With DFT (r2SCAN), we obtain for AgAl3 (space group I4/mmm, no. 139) an electronic density of states near the Fermi level (within about 0.2 eV) of 0.321 states/eV per atom, a mean Fermi velocity ⟨v_F⟩ of 13.41 10⁵ m/s, a Hill shear modulus of 29.87 GPa, a VRH-averaged elastic modulus E of 81.02 GPa, an elastic stiffness constant C11 of 167.3 GPa and an elastic stiffness constant C12 of 63.00 GPa.
With DFT-LDA, we obtain for Ti2FeRe (space group P4/mmm) an electronic density of states near the Fermi level (within about 0.4 eV) of 0.661 states/eV per atom and a mixing energy relative to TiRe and TiFe in the Pm-3m structure of 43.50 meV atom⁻¹.
Calculations on LiTlSe2 (space group I-42d, no. 122) with PET-OMAD-S (machine-learned potential) yield a formation energy per atom of -0.59 eV per atom.
Calculations on Ti3CdC (space group Pm-3m) with DFT (r2SCAN) yield an atomic volume of 15.1 Å3/atom.
Calculations on Sn2Cu (space group P-3m1, no. 164) with SevenNet-l3i5 (machine-learned potential) (remark: doubtful: it relaxed to a cell whose proportions differ from the given one's by over 8%) yield an atomic volume of 22.8 Å3/atom.
Calculations on AlAs (external pressure of 1.5 GPa) with PET-OMat-S (machine-learned potential) yield an atomic volume of 23.1 Å3/atom. Measurements on AlAs (F-43m) at ambient pressure find a volume of 22.67 Å³/atom (diffraction).
Calculations on Hf2VN3 (space group P-3m1) with WC (remark: doubtful) yield a calculated electronic band gap of 0.00 eV.
With GLLB-SC, we obtain for ScCuS2 (space group P3m1, no. 156) (uniaxial strain ∥ [0001]: +1.6%, transverse dimensions constant) an average electron effective mass of 0.78 m_0.
With DFT-LDA, we obtain for W (space group Im-3m) (-1% biaxial strain in the (111) plane) an electronic density of states near the Fermi level (within about 0.2 eV) of 0.476 states/eV per atom, a mean Fermi velocity ⟨v_F⟩ of 8.455 10⁵ m/s, a free-carrier plasma energy averaged over all directions of 8.260 eV, an in-plane Drude plasma frequency of 8.258 eV, a Drude plasma energy ħω_p along the c axis of 8.264 eV and a direction-averaged ρλ of 7.167 10⁻¹⁶ Ω m². Experimentally, W (Im-3m) has a product of resistivity and mean free path of 10.1 10⁻¹⁶ Ω m² (film, by Fuchs' model, Fuchs-Sondheimer fit of resistivity against thickness). Experimentally, unstrained W (Im-3m) has a plasma energy of 6.41 eV (Drude fit by eye to infrared optical constants) and a plasma energy of 7 eV (infrared surface-wave interferometry).
Calculations on TiSiO4 (space group I-4m2) with WC (remark: doubtful) yield a directionally averaged hole effective mass (harmonic mean) of 4.073 m_0.
With PBEsol+D3, we obtain for rock-salt CaSe (space group Fm-3m, no. 225) (external pressure of 4 GPa) an average electron effective mass of 0.33 m_0.
Calculations on Nb2ZrC3 (space group P-3m1, no. 164) with DFT (PBEsol) yield an atomic volume of 11.5 Å3/atom.
With DFT (PBEsol), we obtain for L12 TiPd3 (space group Pm-3m) a lowest zone-center optical phonon frequency (negative if imaginary) of 143.8 cm-1 and an average distance an electron travels between collisions at 300 K of 43.46 nm.
Calculations on TiMoC (space group I-4m2, no. 119) with PET-OMAD-S (machine-learned potential) yield an atomic volume of 12.6 Å3/atom.
Calculations on InGaN2 (space group R-3m) (-1% biaxial strain in the (0001) plane) with DFT (PBEsol) yield an elastic stiffness constant C33 of 435.0 GPa, an elastic stiffness constant C44 of 111.8 GPa, a strain energy of 3.265 meV atom⁻¹, an average in-plane stress (σ_xx + σ_yy)/2 (tensile > 0) of -4.726 GPa, a ν_VRH of 0.281 and a longitudinal wave speed c_L in a polycrystal of 6.646 km/s.
With hybrid DFT (HSE06), we obtain for ZnMg2N2 (space group P-3m1, no. 164) a calculated direct band gap of 1.956 eV.
Calculations on Al2AsP (space group P-4m2) with DFT (PBE) yield a mixing energy relative to AlP and AlAs in the F-43m structure of 7.937 meV atom⁻¹.
With DFT (PBEsol), we obtain for wurtzite CdTe (space group P6_3mc, no. 186) an atomic volume of 33.9 Å3/atom. In the lab, CdTe (F-43m) shows a volume of 34.01 Å³/atom (diffraction).
Calculations on RhAl (space group P6_3/mmc, no. 194) with WC (remark: doubtful) yield a mean Fermi velocity ⟨v_F⟩ of 5.110 10⁵ m/s.
Calculations on In2GaAs2Sb (space group I-4m2, no. 119) with MACE-MPA-0 (machine-learned potential) yield a bulk modulus B_0 of 49 GPa.
Calculations on SiTaC2 (space group R-3m, no. 166) with DFT (PBEsol) yield a direction-averaged ρλ of 10.57 10⁻¹⁶ Ω m², a basal-plane ρλ of 11.74 10⁻¹⁶ Ω m², a ρλ along the c-axis of 8.812 10⁻¹⁶ Ω m², a ν_VRH of 0.241, a longitudinal wave speed c_L in a polycrystal of 7.335 km/s and a polycrystalline transverse sound velocity of 4.287 km/s.
With MACE-MPA-0 (machine-learned potential), we obtain for Ta2VWC2 (space group P3m1, no. 156) an elastic stiffness constant C44 of 101.0 GPa, a ν_VRH of 0.308, a longitudinal wave speed c_L in a polycrystal of 5.821 km/s, a polycrystalline transverse sound velocity of 3.067 km/s and a Debye temperature Θ_D from the average sound velocity of 435.5 K.
With PBE+D3, we obtain for delafossite AgInO2 ((0001) plane strained biaxially by +2.4%) a calculated electronic band gap of 0.31 eV. In experiments on unstrained AgInO2 (R-3m), the band gap is 2.0 eV.
With DFT (PBEsol), we obtain for γ-TiAl (external pressure of 8 GPa) a Debye temperature Θ_D from the average sound velocity of 583.4 K.
Calculations on Cu3TaSe4 (space group P-43m, no. 215) (cell parameters taken from Cu3VSe4) with DFT (PBEsol) yield a calculated electronic band gap of 1.50 eV. In the lab, unstrained Cu3TaSe4 (P-43m) shows a band gap of 2.43 eV (powder, optical absorption).
With DFT (PBEsol), we obtain for AlBP2 (space group P-4m2, no. 115) ((110) plane strained biaxially by -1.5%) an atomic volume of 15.4 Å3/atom.
With DFT-LDA, we obtain for B1 NaBr an atomic volume of 24.6 Å3/atom. In experiments on NaBr (Fm-3m), the volume is 26.64 Å³/atom (diffraction).
With DFT (PBE), we obtain for 3C-SiC (space group F-43m, no. 216) (ε_[110] = -2.4%, uniaxial) a directionally averaged hole effective mass (harmonic mean) of 0.507 m_0, a strain energy of 9.055 meV atom⁻¹ and a stress along the uniaxial loading direction (positive for tension) of -11.81 GPa. In the lab, unstrained SiC (3C, F-43m) shows a hole mass of 0.45 m_e.
With HSE06@PBE, we obtain for rock-salt SrS (external pressure of 2 GPa) a calculated electronic band gap of 3.40 eV. In experiments on SrS (Fm-3m) at ambient pressure, the band gap is 4.1 eV.
Calculations on Li3As (space group Fm-3m, no. 225) with GW (G₀W₀@PBE) yield a calculated direct band gap of 3.371 eV.
Calculations on Mo2TaWN2 (space group P4mm, no. 99) with PET-OMat-S (machine-learned potential) yield an atomic volume of 12.3 Å3/atom.
With DFT-LDA, we obtain for Mo ((001) in-plane biaxial strain of +1.6%, no out-of-plane cell relaxation) a basal-plane ρλ of 6.128 10⁻¹⁶ Ω m² and a ρλ along the c-axis of 5.937 10⁻¹⁶ Ω m².